Compound; Space group; System; lab value; Method; Remark; Calculated electronic band gap [eV]
intermetallic Ni2MnGa; -; slab model of the (100) surface, ~8 Å thick ({110} of the parent tetragonal lattice), outermost Mn replaced by W; -; r²SCAN; -; 0.00
indium aluminum nitride InAlN2; R-3m, no. 166; (11-20) slab, 6.2 Å slab; Al0.5In0.5N (alloy, wurtzite, P63mc): optical gap = 2.56 eV (film, sputtered on sapphire, degenerate n-type 10^20-10^21 cm-3, Burstein-Moss shifted); HSEsol; -; 0.36
Ga5NP3As; Imm2, no. 44; (100) slab, 3.8 Å slab; -; r2SCAN0; -; 2.38
Mg4ZnS5; C2/m; (100) surface, 15.9 Å film; -; HSE06@PBE; -; 2.34
MoSeTe; P-3m1, no. 164; 2D sheet, 1-layer-thick film; -; HSE06@PBE; -; 1.84
NbOI2; C2, no. 5; 2D sheet, 1-layer-thick film; NbOI2 (C2): optical gap = 1.74 eV (nanostructure, 100 nm, optical absorption); optB86b-vdW; -; 0.90
In2SeS; R3m, no. 160; 2D sheet, 1-layer-thick film; -; r2SCAN+D3(BJ); -; 2.15
HfSiC2; R3m, no. 160; (11-20) slab, 6.6 Å slab; -; HSE06@PBE; -; 1.62
In3AsSb2; Imm2, no. 44; (010) slab, 20.7 Å slab; -; PBE0+D3(BJ); -; 1.13
ruthenium boride Ru2B3; P6_3/mmc, no. 194; (10-10) slab, 7.5 Å slab; -; r2SCAN+D3(BJ)-ATM; -; 0.00
GaAlAsP; P3m1, no. 156; -; -; WC; -; 1.00
zinc-blende ScN; F-43m, no. 216; -; ScN (rock salt, Fm-3m): band gap = 1.2 eV (ARPES); GGA-PBEsol; -; 2.37
CuPt-ordered In2AsSb; -; (11-20) slab, 4.5 Å slab; InAs0.50Sb0.50 (alloy, zinc blende, F-43m): band gap = 0.11 eV (film, 5 K, magneto-infrared transmission); GGA-PBEsol; -; 1.25
magnesium zirconium nitride MgZrN2; R-3m, no. 166; -; -; HSE; -; 2.06
NiFe; -; (110) film, about 9 Å thick ({100} on the underlying cubic axes), with Cu for the outermost Fe; -; optB86b-vdW; -; 0.00
FeS; P4/nmm; sheet, 1 layer; FeS (P-62c): band gap = 0.1 eV (p-type); GGA-PBE; -; 0.00
intermetallic IrCo2; Immm, no. 71; (100) slab, 5.1 Å slab; -; GGA-PBEsol; doubtful; 0.00
yttrium gallium scandium nitride YGa3Sc6N10; Pm, no. 6; -; -; AM05; -; 0.76
tantalum tungsten nitride TaWN2; Pmm2, no. 25; -; -; r2SCAN+rVV10; -; 0.00
Cd3Zn2S3Se2; R3m, no. 160; (11-20) slab, 8.1 Å slab; -; r²SCAN; -; 2.14
scandium aluminum nitride Sc2AlN3; Immm, no. 71; (001) slab, 13.9 Å slab; -; DFT-LDA; -; 0.60
sodium bismuth telluride NaBiTe2; R3m, no. 160; (11-20) slab, 10.5 Å slab; -; PBE0@PBE; -; 2.15
BN; P-6m2, no. 187; -; optical gap = 6.04 eV (deep-UV cryogenic micro-photoluminescence of the exciton); rev-vdW-DF2; -; 4.29
gallium arsenide GaAs; -; (110) slab, 6.1 Å slab; bulk GaAs (cubic, F-43m): band gap = 1.42 eV (direct); HSE06@PBE; -; 0.90
GaB2As3; Cmc2_1, no. 36; (110) slab, 10.7 Å slab; -; GGA-PBEsol; -; 0.78
Cr2Si2Te5S; -; 2D sheet; -; rSCAN; -; 0.74
intermetallic CoPd; -; slab model of the (11-20) surface, about 8 Å thick, with copper in place of the outermost palladium; -; GGA-PBE; -; 0.00
cadmium tin chloride CdSnCl4; C2/m, no. 12; -; -; GLLB-SC; -; 4.54
WSSe; R3m, no. 160; 2D sheet, 1-layer-thick film; WSSe (R3m): optical gap = 1.84 eV (film, 1 layer, photoluminescence band centre); DFT-LDA; -; 1.80
hafnium oxide HfO2; Pca2_1, no. 29; (100) slab, 10.4 Å slab; HfO2 (phase not stated): band gap = 6.0 eV (gate oxide); GGA-PBE; -; 4.12
MnP-type IrSi; -; (100) slab, 8.3 Å slab; -; rev-vdW-DF2; -; 0.00
SO3; R-3c; -; -; PBE0@PBE; -; 3.76